With r2SCAN+D3(BJ), we obtain for SiH (P-3m1, #164) (-2% biaxial strain parallel to (0001)) (remark: doubtful) a hole eff. mass (directional harmonic avg.) of 0.291 mₑ. Calculations on ordered Al<sub>1.5</sub>Ga<sub>0.5</sub>O<sub>3</sub> (R-3, #148) (-1% biaxial strain parallel to (0001)) with DFT (PBEsol) yield a conduction-band effective mass of 0.39 mₑ. Calculations on ordered GeSe<sub>0.5</sub>Te<sub>0.5</sub> (Cm, #8) (+2% biaxial strain parallel to (010)) with PBE0@PBE yield a calculated E<sub>g</sub>^dir of 1.598 eV. With DFT (PBEsol), we obtain for InGa<sub>2</sub>Al<sub>3</sub>N<sub>6</sub> (Cm, #8) (ε_[001] = +1%, uniaxial) a hole eff. mass (directional harmonic avg.) of 0.678 mₑ, a strain energy E<sub>s</sub> of 1.082 meV/atom and a uniaxial stress σ (positive in tension) of 3.134 GPa. With WC, we obtain for B2 NiAl (Pm-3m) (at 4.5 GPa) a DOS within ~0.2 eV of E<sub>F</sub> of 0.405 states/eV per atom and an average v<sub>F</sub> of 7.081 10⁵ m/s. Calculations on Ta<sub>2</sub>VN<sub>3</sub> (P-6, #174) with PET-OMat-S (machine-learned potential) yield a C44 of 149.9 GPa. With DFT-LDA, we obtain for Ga<sub>2</sub>AlBSb<sub>4</sub> (R3m, #160) a calculated band gap E<sub>g</sub> of 0.00 eV. Experiment gives unstrained TiO2 (rutile, P42/mnm) a highest zone-centre phonon of 826 cm⁻¹ (B2g, highest Raman-active mode). With DFT (PBEsol), we obtain for titania (TiO<sub>2</sub>) (P4<sub>2</sub>/mnm, #136) (in the GeO<sub>2</sub> lattice) (remark: without LO-TO splitting) a maximum zone-center phonon frequency (no LO-TO splitting) of 914 cm⁻¹. With SevenNet-0 (machine-learned potential), we obtain for Cr<sub>2</sub>MoN<sub>3</sub> (P-3m1, #164) a min. optical phonon freq. at Γ (imag. as negative) of -38.24 cm⁻¹. Calculations on Mo<sub>6</sub>Fe<sub>7</sub>Co<sub>4</sub>C<sub>5</sub> (C2/m, #12) with DFT (PBE) yield an average volume per atom of 10.7 Å^3/atom. Calculations on CrFeO3 (R32) (+2.25% biaxial strain in the (11-20) plane, other dimensions held) with rigid-ion Morse (force field) yield a strain energy E<sub>s</sub> of 15.31 meV/atom and an average in-plane stress (σ<sub>xx</sub> + σ<sub>yy</sub>)/2 (tensile > 0) of 10.75 GPa. With DFT (PBE), we obtain for CrFeAs<sub>2</sub> (P-3m1, #164) (+1% biaxial strain parallel to (0001)) a DOS within ~0.2 eV of E<sub>F</sub> of 0.670 states/eV per atom, an average v<sub>F</sub> of 3.317 10⁵ m/s, a DOS spin polarization near E<sub>F</sub> of 45.91 %, a maximum atom-resolved spin moment of 2.404 μB, a strain energy E<sub>s</sub> of 2.005 meV/atom and an average in-plane stress (σ<sub>xx</sub> + σ<sub>yy</sub>)/2 (tensile > 0) of 2.243 GPa. Calculations on NiAl2 (Immm) with DFT (PBE) yield a lattice constant a of 3.108 Å, a b lattice parameter of 3.263 Å, a unit-cell edge length c of 7.994 Å, a density of 4.614 g/cm3, a mean NN distance of 2.551 Å and a minimum first-shell distance around Ni of 2.585 Å. Experiment gives unstrained Ba2SiO4 (Pnma) a volume of 15.84 Å³/atom (diffraction). Calculations on β-K2SO4-type dibarium silicate (-0.75% biaxial strain parallel to (010)) with DFT (PBEsol) yield an average volume per atom of 15.5 Å^3/atom. Calculations on GaAlS<sub>3</sub> (Cm, #8) with DFT (PBEsol) yield a conduction-band effective mass of 0.58 mₑ. Calculations on Hf2TiSiO8 (Cmm2) (-1% biaxial strain in the (100) plane) with DFT (PBE) yield a calculated E<sub>g</sub>^dir of 2.157 eV.